When Ta$_{4}$MnS$_{8}$ (P6$_{3}$/mmc) is calculated with DFT-r2SCAN, the bulk modulus B is 71 GPa.

We ran r2SCAN+rVV10 on yavapaiite-type BaTiP$_{2}$O$_{8}$ and found that its bulk modulus B is 71 GPa.

We ran DFT-r2SCAN on Sn$_{3}$La$_{5}$ (P6$_{3}$/mcm) and found that its bulk modulus B is 48 GPa.

When NbAgF$_{6}$ (R$\bar{3}$) is calculated with r2SCAN+rVV10, the bulk modulus B is 20 GPa.

In the lab, MnN (I4/mmm) shows a bulk modulus of 173 GPa (powder, X-ray diffraction in a diamond anvil cell). When NaCl-type manganese mononitride is calculated with DFT-r2SCAN, the bulk modulus B is 204 GPa.

When Ni$_{2}$CaAs$_{2}$ (I4/mmm) is calculated with DFT-r2SCAN, the bulk modulus B is 93 GPa.

We ran DFT-r2SCAN on Ca$_{3}$PI$_{3}$ (I4$_{1}$32) and found that its bulk modulus B is 24 GPa.

We ran DFT-r2SCAN on CaCu4Sn (F-43m) and found that its bulk modulus B is 100 GPa.

We ran r2SCAN+rVV10 on CdAg$_{2}$GeTe$_{2}$Se$_{2}$ (C2) and found that its bulk modulus B is 43 GPa.

When GaAgTeSe (I2$_{1}$2$_{1}$2$_{1}$) is calculated with r2SCAN+rVV10, the bulk modulus B is 52 GPa.

When RhFeZnO$_{4}$ (Imma) is calculated with r2SCAN+U, the bulk modulus B is 193 GPa.

When Ru$_{2}$Ca$_{2}$O$_{7}$ (Fd$\bar{3}$m) is calculated with DFT-r2SCAN, the bulk modulus B is 168 GPa.

We ran DFT-r2SCAN on AlRuCoTi (F$\bar{4}$3m) and found that its bulk modulus B is 216 GPa.

We ran DFT-r2SCAN on GaMnV$_{2}$ (Immm) and found that its bulk modulus B is 102 GPa.

When ThMgC (P4/nmm) is calculated with DFT-r2SCAN, the bulk modulus B is 82 GPa.

When HgCu$_{4}$Th (F$\bar{4}$3m) is calculated with DFT-r2SCAN, the bulk modulus B is 126 GPa.